compound  symmetry  case  functional  remark  result  lab value
B20 RuSi  -  uniaxial strain ε = +0.8% along [110]  HSE  -  mean atomic volume 12.9 Å^3/atom  -
NbBSe  R-3m  -  r²SCAN+rVV10  -  lattice parameter a 3.248 Å; lattice constant c 29.83 Å; crystal density 6.681 g/cm^3; average distance from each atom to its closest neighbor 2.299 Å  -
ordered Ba0.5Sr0.5O  P-6m2, no. 187  uniaxial strain ε = -1% along [11-20]  AM05  -  mean atomic volume 18.4 Å^3/atom  -
MoNb7  P4/mmm, no. 123  -  r²SCAN  -  lattice parameter a 3.274 Å; lattice constant c 13.17 Å; crystal density 8.776 g/cm^3; average distance from each atom to its closest neighbor 2.824 Å; shortest bond length from Nb to its first coordination sphere 2.798 Å; largest Nb–ligand distance in the first coordination shell 3.346 Å  -
AlIrO4  I4_1md, no. 109  at p = 10 GPa  LDA  -  DOS near EF (about ±0.4 eV) 0.298 states/eV per atom  -
tetragonal WNiSr2O6  -  -  GGA-PBEsol  doubtful  harmonic mean of the directional hole effective masses 0.745 m₀  -
GaTi8C4  I4/m, no. 87  -  LDA  -  calculated band gap 0.00 eV  -
AuNi6Ag  P4/mmm, no. 123  -  PET-OMat-S (machine-learned potential)  -  mean atomic volume 12.5 Å^3/atom  -
Pd3CoTi8  P4/mmm, no. 123  (110) plane strained biaxially by +3%, remaining dimensions unchanged  r²SCAN  -  DOS near EF (about ±0.4 eV) 0.757 states/eV per atom; electron spin polarization in an energy window around EF 2.48 %; maximum local spin moment 1.310 μB  -
GaAl3BAs5  R3m  -  r²SCAN  -  lattice parameter a 3.900 Å; lattice constant c 48.09 Å; crystal density 4.216 g/cm^3; average distance from each atom to its closest neighbor 2.341 Å  -
L12 Ni3Ge  -  -  GGA-PBEsol  -  DOS near EF (about ±0.2 eV) 0.591 states/eV per atom; ⟨vF⟩ 1.442 10⁵ m/s; modulus of rigidity (Hill average) 98.54 GPa; VRH-averaged elastic modulus E 256.8 GPa; c11 313.8 GPa; c12 169.2 GPa  C11 263 GPa (single crystal), C12 143 GPa (L12)
Sr4Hf3O10  I4/mmm  at 15 GPa  HSE  -  calculated minimum vertical band gap 5.546 eV  -
Mo4W4Nb3Ta3  Amm2, no. 38  Amm2 ordering, 50% unlike pairs  GGA-PBEsol  -  DOS near EF (about ±0.4 eV) 0.621 states/eV per atom; energy relative to the ordered Cmmm structure 0.581 meV/atom  -
NbHf2S3Te3  P3m1, no. 156  biaxially strained by -2% in the (0001) plane  r²SCAN+D3(BJ)  -  mean atomic volume 24.2 Å^3/atom  -
C6H6F8O6  C2/c, no. 15  at p = 1 GPa  PET-OMat-S+D3(BJ) (machine-learned potential)  doubtful: it relaxed to a cell whose proportions differ from the given one's by over 8%  mean atomic volume 9.9 Å^3/atom  C6H6F8O6 (C2/c) at ambient pressure: volume 11.06 Å³/atom (293 K, diffraction)
Mo2W5Nb  I4/mmm, no. 139  -  HSE  -  DOS near EF (about ±0.4 eV) 0.336 states/eV per atom  -
PbHg2S2Se  C2  -  rev-vdW-DF2  -  mean atomic volume 26.0 Å^3/atom  -
Au6PtCoMn  Cm, no. 8  -  r²SCAN  -  enthalpy of formation -0.09 eV/atom  -
MnCd2PN4  Fmm2, no. 42  -  r²SCAN  -  enthalpy of formation -0.22 eV/atom  -
BaMgCo5P2  P4/mmm  -  MACE-MPA-0 (machine-learned potential)  -  lowest ω_opt(Γ) (< 0 if imaginary) 87.37 cm^-1  -
SnTiBa2O6  P4/mmm, no. 123  uniaxial strain ε = +0.75% along [001]  PET-OMat-S (machine-learned potential)  -  E_strained − E_unstrained 0.484 meV/atom; uniaxial normal stress (compression negative) 1.496 GPa  -
RhRbS2  R-3m, no. 166  -  r²SCAN  -  enthalpy of formation -0.91 eV/atom  -
In3CuCo4  P4/mmm, no. 123  -  PBEsol+SOC  -  net spin moment 0.18 μB per atom  -
TaPd6Zn  P4/mmm  at 9 GPa  MS-B86bl  -  calculated band gap 0.00 eV  -
TlLiHgTe2  I-4m2  -  LC-ωPBE  -  mean atomic volume 29.4 Å^3/atom  -
Sn2Co4Fe3  P-3m1, no. 164  -  r²SCAN  doubtful: it includes the strain energy of another functional's geometry  enthalpy of formation -0.02 eV/atom  -
Ni3Co2Si10  Immm, no. 71  biaxially strained by +2.4% in the (001) plane  r²SCAN  -  lattice parameter a 3.865 Å; b 5.460 Å; lattice constant c 18.57 Å; crystal density 4.870 g/cm^3; average distance from each atom to its closest neighbor 2.299 Å; shortest bond length from Si to its first coordination sphere 2.277 Å  -
N  P-1  -0.75% uniaxial strain along [010]  r²SCAN+D3(BJ)  doubtful  harmonic mean of the directional hole effective masses 5.173 m₀  -
Co2NbGe2  P4/mbm  -  GGA-PBEsol  -  mean atomic volume 12.9 Å^3/atom  -
MoW5N6  P3m1, no. 156  -  r²SCAN  -  bulk modulus B 312 GPa  -
Ca3CdO4  Pmmm  -  GGA-PBEsol  -  enthalpy of formation -2.59 eV/atom  -
Pb4HgSTe4  I4mm  -  optB88-vdW  -  DOS near EF (about ±0.2 eV) 0.393 states/eV per atom  -